Simulation summary

Q: What does r²SCAN give for Sc2Ir3Zn (P-3m1)?
A: The E_form is -0.84 eV/atom.

Q: What does DD-RSH-CAM give for HfPtO4 (I41md)?
A: The computed bandgap is 3.65 eV.

Task: estimate the HSEsol result for Zr8SeS3 (Imm2).
Answer: atomic volume 20.1 A^3/atom

Q: What does r2SCAN+SOC give for Cu3Au-type Ni3In?
A: The net spin moment is 0.23 Bohr magnetons per atom.

Task: estimate the BEEF-vdW result for V4CN3 (P2/m).
Answer: computed bandgap 0.00 eV

Task: estimate the SevenNet-l3i5 (machine-learned potential) result for PdAg3N (Pm-3m).
Answer: lowest optical-branch frequency at the BZ center (negative for an imaginary mode) 93.45 cm^-1

Q: What does r²SCAN give for BaCdOS (P6_3mc)?
A: The lattice parameter a is 4.215 angstrom, the lattice constant c is 12.46 angstrom, the crystallographic density D_x is 5.162 g/cm³ and the average nearest-neighbour interatomic distance is 2.357 angstrom.

Q: What does HSE06 give for Li2PdAl (F-43m)?
A: The atomic volume is 14.0 A^3/atom.
As measured, it has a volume of 13.72 Å³/atom (diffraction).

Task: estimate the HSE06 result for Y8Si5C (I-4) (+2.4% biaxial strain in the (001) plane).
Answer: average DOS within approximately ±0.4 eV of the Fermi level 0.269 states/eV per atom, E_strain 14.40 meV atom⁻¹ and mean in-plane stress σ_∥ (positive = tensile) 3.889 GPa

Q: What does r²SCAN give for La2TiInO6 (R-3)?
A: The net spin moment is 0.10 Bohr magnetons per atom.

Task: estimate the GGA-PBEsol result for InAl4N3As2 (R3m).
Answer: E_form -0.47 eV/atom

Q: What does PET-MAD-S 1.6 (machine-learned potential) give for MgBiS2Br (C2/m)?
A: The G_Hill is 24.38 GPa, the aggregate Young's modulus Y (VRH) is 59.98 GPa, the isotropic Poisson ratio (VRH) is 0.230, the longitudinal wave speed c_L in a polycrystal is 3.658 km s⁻¹, the v_t (polycrystal) is 2.166 km s⁻¹ and the Debye temperature from elastic constants is 247.2 K.

Task: estimate the GGA-PBEsol result for Sr6S5Se (C2/m) (remark: doubtful).
Answer: conduction-band effective mass 0.40 m_0

Task: estimate the MS1 result for ZnSiN2 (R3m) (+2.25% shear strain between [1-100] and [0001]).
Answer: E_strain 1.362 meV atom⁻¹ and shear stress 1.895 GPa

Task: estimate the HSEsol result for SrCuCl4 (I4/mcm) (remark: not the ground state).
Answer: atomic volume 24.2 A^3/atom

Task: estimate the OFR2 result for Cs4Cd2SnSi (Amm2) (remark: doubtful: the gap is so narrow that the bands may be inverted).
Answer: hole effective mass (harmonic mean over directions) 0.570 m_0

Task: estimate the LDA result for Rb4Na2PAs (P-6m2) (on the lattice of K4Na2PAs).
Answer: computed lowest direct bandgap 0.491 eV

Q: What does GAM give for SrAgPt2Sn (I-4m2)?
A: The atomic volume is 23.8 A^3/atom.

Task: estimate the r2SCAN0 result for ilmenite NiTiO3 (R-3) (+4.5% uniaxial strain along [1-100]) (remark: not the ground state).
Answer: highest spin magnetic moment among all atomic sites 1.770 μB
In the lab, unstrained NiTiO3 (R-3) shows an ordered moment of 2.3 μB (for Ni, neutron diffraction).

Task: estimate the GGA-PBEsol result for Cs2NiBr5 (I4mm).
Answer: elastic stiffness c44 7.32 GPa, highest spin magnetic moment among all atomic sites 0.644 μB, isotropic Poisson ratio (VRH) 0.287, longitudinal wave speed c_L in a polycrystal 2.082 km s⁻¹, v_t (polycrystal) 1.139 km s⁻¹ and Debye temperature from elastic constants 115.0 K

Q: What does HSE06 give for Cd5ZnTeS3Se2 (Cm)?
A: The formation energy referenced to the Cm phases of Cd5ZnS4Se2 and Cd5ZnTe4Se2 is 24.14 meV atom⁻¹.

Task: estimate the PET-MAD-S 1.6 (machine-learned potential) result for YSeF (Pnma).
Answer: atomic volume 21.9 A^3/atom
In experiments on it, the volume is 21.28 Å³/atom (diffraction).

Task: estimate the r²SCAN result for PbZn3Se2STe (Cm).
Answer: E_form -0.64 eV/atom

Q: What does GGA-PBEsol give for Sc3In2Al (P4/mmm)?
A: The average DOS within approximately ±0.2 eV of the Fermi level is 0.861 states/eV per atom, the ħω_p (directional average) is 3.497 eV, the ω_p (basal plane) is 3.689 eV, the orientationally averaged ρλ figure of merit is 15.54 10⁻¹⁶ Ω m², the product of resistivity and electron mean free path in the ab plane is 14.22 10⁻¹⁶ Ω m² and the ρ × λ parallel to the c axis is 19.12 10⁻¹⁶ Ω m².